Computed values

With PBEsol, we obtain for orthorhombic AlGa₅N₆ (Cmmm, No. 65) ((001) in-plane biaxial strain of -1%) a calculated band gap of 0.62 eV.

In experiments on SbBr3 (P212121) at ambient pressure, the volume is 34.39 Å³/atom (diffraction). Calculations on triclinic SbBr₃ (P-1, No. 2) (under 3 GPa) with rVV10 yield a volume of 30.0 Å³ per atom.

With PBEsol, we obtain for tetragonal Al₂BeSiN₄ (I-42m, No. 121) (remark: doubtful: two programs disagree under PBEsol) a lattice thermal conductivity along the c axis at 300 K of 120.0 W/(m K).

Calculations on rhombohedral YInSc₃N₅ (R3m, No. 160) with PET-OMAD-S (machine-learned potential) yield a lowest optical phonon at the zone centre (negative if imaginary) of 92.75 cm⁻¹, a mean lattice thermal conductivity at 300 K of 9.328 W/(m K), a lattice thermal conductivity across the c axis at 300 K of 10.47 W/(m K), a lattice thermal conductivity along the c axis at 300 K of 7.039 W/(m K) and a mean lattice thermal conductivity at 300 K with a single isotope of each element of 9.333 W/(m K).